How well do first-principles methods describe PbSeO4 (P21/c)?

Band gap: calculated: r2SCAN 4.07 eV; HSE06 5.01 eV; DD-r2SCANH with spin-orbit coupling 6.04 eV; rev-vdW-DF2 3.52 eV; PBEsol 3.32 eV; mBEEF 4.09 eV; HISS+SOC 5.51 eV; r2SCAN+rVV10 4.02 eV | lab: 4.3 eV (powder, diffuse reflectance)
Volume: calculated: MACE-MPA-0 (machine-learned potential) 16.06 Å³/atom; HSE06 15.42 Å³/atom; r2SCAN 15.09 Å³/atom; r2SCAN+rVV10 14.75 Å³/atom; PBEsol 14.97 Å³/atom | lab: 14.95 Å³/atom (diffraction)
Formation energy: calculated: HSE06 -0.931 eV/atom; r2SCAN -1.043 eV/atom; r2SCAN+rVV10 -1.089 eV/atom | lab: -609.2 kJ/mol, or -1.052 eV/atom (formation enthalpy, 298 K); -148 kcal/mol, or -1.07 eV/atom (formation enthalpy, single crystal, 298 K)
Density: calculated: r2SCAN+rVV10 6.57 g/cm³; r2SCAN 6.42 g/cm³; HSE06 6.28 g/cm³ | lab: 6.37 g/cm³ (293 K)